DFT results

## Mo<sub>3</sub>PtS<sub>7</sub>Te (space group Pm), [100] axis strained uniaxially by -1.2%
OFR2 results
remark: doubtful: the average over energy may be far from the value at the Fermi level itself, and can even change the other way
density of states within about 0.4 eV of the Fermi level: 0.145 states/eV per atom

## Ta3Pd (space group Cmmm)
EAM (force field) results
remark: doubtful: it relaxed to a cell whose proportions differ from the given one's by over 8%
bulk modulus: 176 GPa

## Mg<sub>2</sub>BeCd<sub>3</sub>Se<sub>6</sub> (space group P3m1)
PBEsol results
elastic constant C13: 38.75 GPa
elastic constant C33: 95.05 GPa
elastic constant C44: 13.67 GPa
Poisson's ratio (Hill average): 0.367
longitudinal speed of sound in a polycrystal: 3.953 km/s
transverse speed of sound in a polycrystal: 1.809 km/s

## MgTeMoO6 (space group P21212), +3% biaxial strain in the (001) plane
HSE06 results
calculated smallest direct gap: 4.316 eV

## Ba<sub>6</sub>Re<sub>2</sub>N<sub>6</sub>O (space group R-3), -0.8% (0001) biaxial strain
PBEsol results
remark: doubtful
net moment: 0.07 μB per atom

## MnFe<sub>4</sub>Co<sub>2</sub>Pd (space group P4/mmm)
PBEsol results
volume: 11.7 Å³ per atom

## NbNi<sub>2</sub>Al<sub>5</sub> (space group I4/mmm)
MACE-MPA-0 (machine-learned potential) results
shear modulus (Hill average): 92.94 GPa
Young's modulus (Hill average): 231.0 GPa
elastic constant C11: 244.6 GPa
elastic constant C12: 78.31 GPa
elastic constant C13: 107.8 GPa
elastic constant C33: 279.6 GPa

## Ti8Co3Cu (space group C222)
EAM (force field) results
remark: doubtful: it relaxed to a cell whose proportions differ from the given one's by over 8%
volume: 15.6 Å³ per atom

## Pt<sub>7</sub>Co (space group Fm-3m)
r²SCAN results
energy of formation: -0.09 eV per atom

## LaYAg<sub>3</sub>Zn (space group Cm), -1% (100) biaxial strain
PBEsol results
volume: 21.4 Å³ per atom

## Zr<sub>2</sub>InN (space group P6<sub>3</sub>/mmc)
MGGAC results
density of states within about 0.2 eV of the Fermi level: 0.401 states/eV per atom

## ScRhGeAl<sub>4</sub> (space group P4/mmm)
PET-OMat-S (machine-learned potential) results
volume: 17.2 Å³ per atom

## C2Br6Se (space group P21/m), at 3 GPa
rev-vdW-DF2 results
calculated smallest direct gap: 0.704 eV

## Ti2CoRuSi2 (space group R3m)
PBEsol+SOC results
density of states within about 0.2 eV of the Fermi level: 0.700 states/eV per atom

## GeSe<sub>2</sub> (space group I-42d), under an applied pressure of 4 GPa
HSE06 results
volume: 24.2 Å³ per atom

## NaScSe<sub>2</sub> (space group P3m1), fixed CuScSe<sub>2</sub> cell
HSE06 results
calculated smallest direct gap: 3.172 eV
hole mass (harmonic mean over directions): 0.805 m_e

## WCr<sub>2</sub>PtN (space group P4/mmm)
HSE03 results
net moment: 0.00 μB per atom

## NiAs-type NbS, atoms initially in the NiAs-type arrangement
r²SCAN results
volume: 15.6 Å³ per atom
experiment: volume = 15.42 Å³/atom (diffraction)

## NiP2 (space group Pa-3), on the lattice of PtP2
r²SCAN results
mean distance to the nearest neighbour: 2.278 Å
mean distance from the Ni site to its 6 nearest neighbours: 2.399 Å

## InIrF<sub>6</sub> (space group R-3)
MS2 results
remark: doubtful: it includes the strain energy of another functional's geometry
energy of formation: -1.77 eV per atom

## TaSiSe2 (space group P63/mmc)
HSE06 results
elastic constant C33: 204.8 GPa
elastic constant C44: 16.91 GPa
Poisson's ratio (Hill average): 0.277
longitudinal speed of sound in a polycrystal: 4.120 km/s
transverse speed of sound in a polycrystal: 2.288 km/s
elastic Debye temperature: 275.3 K

## CoCu<sub>5</sub>Ni<sub>2</sub> (space group I4/mmm)
r²SCAN results
transverse speed of sound in a polycrystal: 2.679 km/s
elastic Debye temperature: 399.8 K

## NaVF<sub>3</sub> (space group Imma)
LDA results
calculated band gap: 0.00 eV

## CsRb<sub>2</sub>Ag<sub>3</sub>As<sub>2</sub> (space group R-3m), -1.5% (0001) biaxial strain
TASK results
mean electron mass: 0.35 electron masses

## Pb<sub>4</sub>SnSe<sub>3</sub>Te<sub>2</sub> (space group R3m), +1.5% (11-20) biaxial strain, out-of-plane dimension fixed
r²SCAN results
mean distance to the nearest neighbour: 3.012 Å

## MoReS<sub>2</sub>Te<sub>2</sub> (space group Imm2), -0.8% (001) biaxial strain
rev-vdW-DF2 results
density of states within about 0.4 eV of the Fermi level: 0.414 states/eV per atom

## In<sub>2</sub>Pb (space group Fm-3m)
vdW-DF-cx results
remark: without LO-TO splitting
top optical phonon: 93 cm⁻¹

## ordered Mg<sub>0.25</sub>Hg<sub>0.75</sub>Te (space group Amm2)
PBEsol results
energy of formation: -0.32 eV per atom

## Mg<sub>3</sub>Nb<sub>2</sub>O<sub>8</sub> (space group C2/m), [100] axis strained uniaxially by -3%
PBEsol results
volume: 11.7 Å³ per atom

## SrMoS<sub>3</sub> (space group Pm-3m), under an applied pressure of 1.5 GPa
PBEsol results
volume: 20.5 Å³ per atom

## InGe (space group F-43m)
PET-OMat-S (machine-learned potential) results
elastic constant C11: 32.53 GPa
elastic constant C12: 42.88 GPa
elastic constant C44: -18.71 GPa

## RhCo7 (space group Fm-3m)
MACE-MPA-0 (machine-learned potential) results
energy of formation: 0.04 eV per atom